Calculated properties

DFT (r2SCAN) run on SrLu2O4 (space group P2/m) finished: mass density = 7.39 g cm⁻³, signed distance to the hull of all other phases (positive above) = 153 meV/atom, energy of cohesion = 6.60 eV per atom
DFT (PBE) run on LuScAl2O6 (space group Pmc21) finished: volume = 10 Å3/atom
r²SCAN+rVV10 run on Y2Te3 (space group C2/m) finished: enthalpy of formation = -1.5 eV per atom
DFT (r2SCAN) run on Ca7Zr3Sb2O18 (space group P1) finished: volume = 13 Å3/atom
DFT (r2SCAN) run on NaF2(BF4) (space group P-1) finished: elastic shear modulus = 4.7 GPa, elastic modulus = 13 GPa
DFT (PBE) run on DyPtAuIn (space group F-43m) finished: bulk modulus B_0 = 106 GPa
r²SCAN+rVV10 run on KY2CuSe4 (space group Cmcm) finished: magnetization M = 0.0 Bohr magnetons per atom
optB86b-vdW run on Pa2Ti (space group P-3m1) finished: mass density = 12.68 g cm⁻³, DOS(E_F) = 1.592 per eV per atom
DFT (r2SCAN) run on Na2CoMnO4 (space group Imma) finished: volume = 10 Å3/atom
DFT (r2SCAN) run on K2CaZnF6 (space group Fm-3m) finished: volume = 15 Å3/atom
DFT (r2SCAN) run on KMn3CuP3 (space group Pmmn) finished: enthalpy of formation = -0.5 eV per atom
DFT (PBE) run on LaGa2 (space group P6/mmm) finished: enthalpy of formation = -0.7 eV per atom; vs measured: formation enthalpy = -208 kJ/mol (give or take 0.025, by direct synthesis calorimetry)
r²SCAN+rVV10 run on LiInSe2 (space group Ibam) finished: mass density = 4.81 g cm⁻³, signed distance to the hull of all other phases (positive above) = 110 meV/atom, energy of cohesion = 3.33 eV per atom; vs measured: LiInSe2 (orthorhombic, Pna21): density = 4.47 g/cm³
r²SCAN+U+rVV10 run on Tl2CoBr4 (space group P21/m) finished: highest magnetic moment on any atom = 2.58 Bohr magnetons, net magnetization = 0.00 T, energy advantage of parallel spin alignment over the best alternative arrangement = -2 meV per magnetic atom
DFT (r2SCAN) run on BaCa6 (space group I4/mmm) finished: volume = 46 Å3/atom
DFT (r2SCAN) run on MnSnN2 (space group I-42d) finished: highest magnetic moment on any atom = 3.84 Bohr magnetons, net magnetization = 0.00 T, energy advantage of parallel spin alignment over the best alternative arrangement = -196 meV per magnetic atom